Simulation summary

Task: estimate the r2SCAN+rVV10 result for 1T-tantalum diselenide.
Answer: mean atomic volume 22.2 Å³/atom
As measured, TaSe2 (P63/mmc) has a volume of 21.75 Å³/atom (diffraction).

Task: estimate the TM result for YAgPb2S4 (space group P2/m).
Answer: mean atomic volume 23.5 Å³/atom

Task: estimate the DFT-HSE06 result for BaTiV2O8 (space group P-3m1).
Answer: mean atomic volume 15.6 Å³/atom

Q: What does DFT-HSE06 give for Hf3C (space group Immm, No. 71)?
A: The mean atomic volume is 18.4 Å³/atom.